Simulation summary

formula	symmetry	system	measured	method	remark	result
rock-salt NbC	Fm-3m, No. 225	-	a = 4.461 Å (γ, fcc (rock-salt)), density = 7.85 g/cm³ (NaCl type, X-ray density)	DFT (r2SCAN)	-	lattice constant a 4.482 Å; density 7.739 g/cm³; mean distance to the nearest neighbour 2.241 Å; mean distance from Nb to its 6 nearest neighbours 2.241 Å
trigonal Al3N2As	P3m1, No. 156	-	-	DFT (r2SCAN)	-	lattice constant a 3.317 Å; lattice constant c 8.612 Å; density 3.722 g/cm³; mean distance to the nearest neighbour 1.979 Å
tetragonal Al5PSb4	I-4, No. 82	-	-	DFT (r2SCAN)	-	lattice constant a 9.535 Å; lattice constant c 6.036 Å; density 3.952 g/cm³; mean distance to the nearest neighbour 2.531 Å; shortest distance from Al to its first shell of neighbours 2.404 Å; longest distance from Al to its first shell of neighbours 2.679 Å
hexagonal SiSn	P-6m2, No. 187	(0001) biaxial strain, ε = +1%	-	DFT (r2SCAN)	-	lattice constant a 4.275 Å; lattice constant c 6.972 Å; density 4.418 g/cm³; mean distance to the nearest neighbour 2.496 Å; shortest distance from Si to its first shell of neighbours 2.373 Å; longest distance from Si to its first shell of neighbours 2.620 Å
half-Heusler NbRuSb	-	-	a = 6.137 Å (experimental value quoted from Evers et al.)	DFT (r2SCAN)	-	lattice constant a 6.162 Å; density 8.965 g/cm³; mean distance to the nearest neighbour 2.668 Å
orthorhombic InGaPSb	Pmm2, No. 25	(100) biaxial strain, ε = +1%	-	DFT (r2SCAN)	-	lattice constant a 4.181 Å; lattice constant b 4.309 Å; lattice constant c 6.118 Å; density 5.081 g/cm³; mean distance to the nearest neighbour 2.540 Å; shortest distance from Ga to its first shell of neighbours 2.459 Å
monoclinic SbTe5	P2/m, No. 10	-	-	DFT (r2SCAN)	-	lattice constant a 5.846 Å; lattice constant b 4.279 Å; lattice constant c 8.038 Å; density 6.294 g/cm³; mean distance to the nearest neighbour 2.978 Å; β of the conventional cell 94.54 °
Ga4AlP4Sb	Imm2	-3% biaxial strain in the (001) plane	-	hybrid DFT (HSE06)	-	lattice constant a 3.837 Å; lattice constant b 19.23 Å; lattice constant c 5.738 Å; density 4.326 g/cm³; mean distance to the nearest neighbour 2.368 Å; shortest distance from P to its first shell of neighbours 2.341 Å
monoclinic Cu2NiSiO4	P2/m, No. 10	uniaxially strained by +0.8% along [001]	-	hybrid DFT (HSE06)	-	lattice constant a 5.110 Å; lattice constant b 2.813 Å; lattice constant c 5.955 Å; density 5.713 g/cm³; mean distance to the nearest neighbour 1.834 Å; shortest distance from Cu to its first shell of neighbours 1.858 Å
monoclinic Ba4SiGeS4Se4	Pm, No. 6	uniaxially strained by -0.75% along [010]	-	DFT (r2SCAN)	-	lattice constant a 6.994 Å; lattice constant b 6.828 Å; lattice constant c 9.060 Å; density 4.431 g/cm³; mean distance to the nearest neighbour 2.503 Å; shortest distance from Ba to its first shell of neighbours 3.185 Å
monoclinic Sr2HgO2Cl2	C2/m, No. 12	(001) biaxial strain, ε = -0.5%	-	DFT (r2SCAN)	doubtful: two programs disagree under PBEsol	lattice constant a 11.86 Å; shortest distance from Hg to its first shell of neighbours 1.985 Å; longest distance from Hg to its first shell of neighbours 1.985 Å
trigonal LiInTe2 (lithium indium telluride)	P-3m1, No. 164	uniaxially strained by -1.5% along [11-20]	unstrained LiInTe2 (tetragonal, I-42d): density = 4.87 g/cm³	hybrid DFT (HSE06)	-	lattice constant a 4.236 Å; lattice constant c 6.961 Å; density 5.851 g/cm³; mean distance to the nearest neighbour 2.972 Å; shortest distance from Li to its first shell of neighbours 3.000 Å; longest distance from Li to its first shell of neighbours 3.020 Å
orthorhombic InAlSe2 (indium aluminum selenide)	Pnma, No. 62	-	-	DFT (PBEsol)	-	lattice constant a 7.920 Å; lattice constant b 3.835 Å; lattice constant c 13.83 Å; density 4.740 g/cm³; mean distance to the nearest neighbour 2.522 Å
orthorhombic SiO2	Ibam, No. 72	under 6 GPa	SiO2 (hexagonal) at ambient pressure: density = 2650 kg/m³, or 2.65 g/cm³ (298 K)	r²SCAN+D3(BJ)	-	lattice constant a 4.901 Å; lattice constant b 5.648 Å; lattice constant c 4.662 Å; density 3.093 g/cm³; mean distance to the nearest neighbour 1.649 Å; mean distance from the O site to its 2 nearest neighbours 1.649 Å
TlSbF6	C2/m	-0.5% biaxial strain in the (001) plane	-	DFT (PBEsol)	-	lattice constant a 8.309 Å; lattice constant b 6.958 Å; lattice constant c 5.875 Å; density 4.710 g/cm³; mean distance to the nearest neighbour 2.019 Å; shortest distance from Sb to its first shell of neighbours 1.905 Å
MgZnTe2	R3m	+1.5% biaxial strain in the (0001) plane	-	DFT (r2SCAN)	-	lattice constant a 4.502 Å; lattice constant c 21.69 Å; density 4.512 g/cm³; mean distance to the nearest neighbour 2.702 Å; shortest distance from Zn to its first shell of neighbours 2.656 Å; longest distance from Zn to its first shell of neighbours 2.723 Å
TiNb5	Cmmm	at 7.5 GPa	-	DFT (r2SCAN)	-	lattice constant a 4.581 Å; lattice constant b 13.75 Å; lattice constant c 3.258 Å; density 8.295 g/cm³; mean distance to the nearest neighbour 2.790 Å; shortest distance from Ti to its first shell of neighbours 2.810 Å
orthorhombic intermetallic Ta2NbWRu2	Cmmm, No. 65	-	-	DFT (r2SCAN)	-	lattice constant a 4.467 Å; lattice constant b 13.55 Å; lattice constant c 3.185 Å; density 14.48 g/cm³; mean distance to the nearest neighbour 2.741 Å
orthorhombic intermetallic MnPt2	Immm, No. 71	-	-	DFT (r2SCAN)	not the ground state	lattice constant a 2.790 Å; lattice constant b 3.743 Å; lattice constant c 8.660 Å; density 16.34 g/cm³; mean distance to the nearest neighbour 2.719 Å
CaY2Ag2Au	I4mm	-	-	DFT (r2SCAN)	-	lattice constant a 5.113 Å; lattice constant c 21.91 Å; density 7.314 g/cm³; mean distance to the nearest neighbour 3.086 Å; mean distance from Ca to its 14 nearest neighbours 3.406 Å
tetragonal intermetallic Ta3RhPt2	P4/mmm, No. 123	-	-	DFT (PBEsol)	-	lattice constant a 2.803 Å; lattice constant c 12.00 Å; density 18.25 g/cm³; mean distance to the nearest neighbour 2.781 Å
monoclinic Mg3Nb2O8 (magnesium niobium oxide)	C2/m, No. 12	-	-	hybrid DFT (HSE06)	-	lattice constant a 10.45 Å; lattice constant b 6.084 Å; lattice constant c 5.179 Å; density 4.189 g/cm³; mean distance to the nearest neighbour 1.901 Å; β of the conventional cell 111.4 °
orthorhombic NbVO5 (niobium vanadium oxide)	Ama2, No. 40	-	-	DFT (r2SCAN)	-	lattice constant a 9.473 Å; lattice constant b 7.724 Å; lattice constant c 7.760 Å; density 2.619 g/cm³; mean distance to the nearest neighbour 1.701 Å; shortest distance from V to its first shell of neighbours 1.698 Å
MgLaScCd	F-43m	-	-	DFT (r2SCAN)	-	lattice constant a 7.535 Å; density 4.978 g/cm³; mean distance to the nearest neighbour 3.263 Å; shortest distance from Cd to its first shell of neighbours 3.263 Å; longest distance from Cd to its first shell of neighbours 3.263 Å
rhombohedral intermetallic Ti3Ru4Al	R-3m, No. 166	-	-	DFT (r2SCAN)	-	lattice constant a 4.312 Å; lattice constant c 21.04 Å; density 8.454 g/cm³; mean distance to the nearest neighbour 2.608 Å
monoclinic MgSn2As2 (magnesium tin arsenide)	C2/m, No. 12	-	-	DFT (PBEsol)	-	lattice constant a 6.981 Å; lattice constant b 4.041 Å; lattice constant c 8.698 Å; density 5.787 g/cm³; mean distance to the nearest neighbour 2.766 Å; mean distance from Sn to its 3 nearest neighbours 2.757 Å
tetragonal Cs3AuI2 (cesium gold iodide)	I4/mmm, No. 139	-	-	hybrid DFT (HSE06)	-	lattice constant a 5.466 Å; lattice constant c 23.10 Å; density 4.088 g/cm³; mean distance to the nearest neighbour 3.814 Å
monoclinic AlGa2P2Sb	Cm, No. 8	-	-	DFT (r2SCAN)	-	lattice constant a 13.31 Å; lattice constant b 4.018 Å; lattice constant c 5.680 Å; density 4.228 g/cm³; mean distance to the nearest neighbour 2.408 Å; β of the conventional cell 115.2 °
WZnAl2	I-4m2	-1% biaxial strain in the (001) plane	-	DFT (r2SCAN)	-	lattice constant a 3.666 Å; lattice constant c 8.496 Å; density 8.819 g/cm³; mean distance to the nearest neighbour 2.592 Å; shortest distance from W to its first shell of neighbours 2.592 Å; longest distance from W to its first shell of neighbours 2.806 Å
tetragonal MgCdSn2As4 (magnesium cadmium tin arsenide)	I-4, No. 82	-	-	DFT (r2SCAN)	-	lattice constant a 6.118 Å; lattice constant c 11.97 Å; density 4.997 g/cm³; mean distance to the nearest neighbour 2.624 Å
InAlN2	R-3m	+1.2% biaxial strain in the (0001) plane	-	DFT (r2SCAN)	-	lattice constant a 3.113 Å; lattice constant c 15.22 Å; density 6.623 g/cm³; mean distance to the nearest neighbour 2.156 Å; shortest distance from In to its first shell of neighbours 2.300 Å; longest distance from In to its first shell of neighbours 2.300 Å
orthorhombic GaBAsSb	Pmm2, No. 25	under 1.5 GPa	-	DFT (r2SCAN)	-	lattice constant a 3.783 Å; lattice constant b 3.827 Å; lattice constant c 5.567 Å; density 5.711 g/cm³; mean distance to the nearest neighbour 2.278 Å; shortest distance from Sb to its first shell of neighbours 2.297 Å